DFT results

According to r²SCAN, a (221)-oriented surface of Eu$_3$GaO [Pm$\bar{3}$m, cubic] has a surface energy γ of 0.8 J/m^2. At the r²SCAN level, Ni$_5$Si$_4$ [P2$_1$/m, monoclinic] shows a bulk modulus of 177 GPa. At the r²SCAN level, a neutral vacancy on the N sublattice in CaHf$_3$N$_4$ [Cmmm, orthorhombic] shows a vacancy-induced change in total magnetic moment of 0.00 μB. According to G₀W₀@r2SCAN, Mo$_2$O$_{11}$Ta$_2$ [R$\bar{3}$m, rhombohedral] has a calculated G0W0 band gap of 4.56 eV. According to r²SCAN, GaZn$_3$ [P6$_3$/mmc, hexagonal] has a density of 7.09 g/cm^3, an energy relative to competing phases of 71 meV per atom, a cohesive energy of 1.74 eV/atom and a density of states at the Fermi energy of 0.26 per eV per atom. At the HSEsol level, Cd$_{12}$HLiTe$_{15}$Zn$_3$ [R3m, rhombohedral] shows a heat of formation of -0.5 eV/atom. At the r2SCAN+rVV10 level, AgGaTeSe [I212121] shows a heat of formation of -0.4 eV/atom. At the r²SCAN level, B$_2$Ba$_2$N$_2$PdRh [P$\bar{4}$m2, tetragonal] shows a density of 6.87 g/cm^3, a cohesive energy of 5.30 eV/atom and a density of states at the Fermi energy of 0.127 per eV per atom. According to r²SCAN, the (103) surface of BaLaPd4Ge2Si2 [P4/mmm] has a work function of 3.5 eV. According to r²SCAN, Co$_5$Ga$_4$Ge [R$\bar{3}$m, rhombohedral] has a magnetization M of 0.0 μ_B/atom. At the r2SCAN+rVV10 level, Ge$_2$P$_2$Zn [I4$_1$/amd, tetragonal] shows a density of 4.44 g/cm^3, an energy relative to competing phases of 51 meV per atom and a cohesive energy of 3.55 eV/atom. At the r2SCAN+rVV10 level, the (1-11) surface of TlIn3(OH)8F4 [P-1] shows a semilocal ionization energy of 7.24 eV and a χ (semilocal DFT) of 4.67 eV. At the r²SCAN level, CsBaSr2Mg7Al9N16 [P1] shows a magnetization M of 0.0 μ_B/atom. At the rev-vdW-DF2 level, CI$_2$Y$_2$ [P$\bar{3}$m1, trigonal] shows a calculated smallest direct gap of 0.83 eV. According to r2SCAN+rVV10, InSe [P-3m1] has a calculated smallest direct gap of 0.64 eV. In experiments on InSe (hexagonal layered), the smallest direct gap is 1.4 eV. According to r2SCAN+rVV10, AlCsGePd$_2$ [P4/nmm, tetragonal] has a density of 5.92 g/cm^3, an energy relative to competing phases of 282 meV per atom, a cohesive energy of 3.84 eV/atom and a density of states at the Fermi energy of 0.37 per eV per atom. According to r²SCAN, the (100) surface of Ti3Ge [I-4] has a work function of 3.8 eV. At the r²SCAN level, a (100)-oriented surface of GaGeNaO$_4$ [Pna2$_1$, orthorhombic] shows a surface energy γ of 0.9 J/m^2. At the r2SCAN+rVV10 level, Ba2SiS4 [P21/m] shows a density of 3.84 g/cm^3, an energy relative to competing phases of -39 meV per atom and a cohesive energy of 5.00 eV/atom. Experiment gives Ba2SiS4 (orthorhombic, Pnma) a density of 3.93 g/cm³ (X-ray density). According to r²SCAN, O$_5$Si$_2$Sn [P2$_1$/c, monoclinic] has a density of 3.32 g/cm^3, an energy relative to competing phases of 36 meV per atom and a cohesive energy of 5.93 eV/atom. At the r²SCAN level, Ba$_4$Nb$_2$O$_{17}$Rb$_4$TiW [P1, triclinic] shows a shear modulus of elasticity of 23 GPa and a Young's modulus E of 58 GPa. At the r2SCAN+rVV10 level, Bi$_2$Sr$_9$Te$_6$ [P$\bar{3}$m1, trigonal] shows a shear modulus of elasticity of 19 GPa and a Young's modulus E of 47 GPa. According to r²SCAN, Ni3GaAlSi4 [Imm2] has a volume per atom of 13 Å3/atom. At the r²SCAN level, bismuth orthovanadate [Pbcn, orthorhombic] shows a volume per atom of 13 Å3/atom. Measurements on it find a volume of 13.46 Å³/atom (diffraction).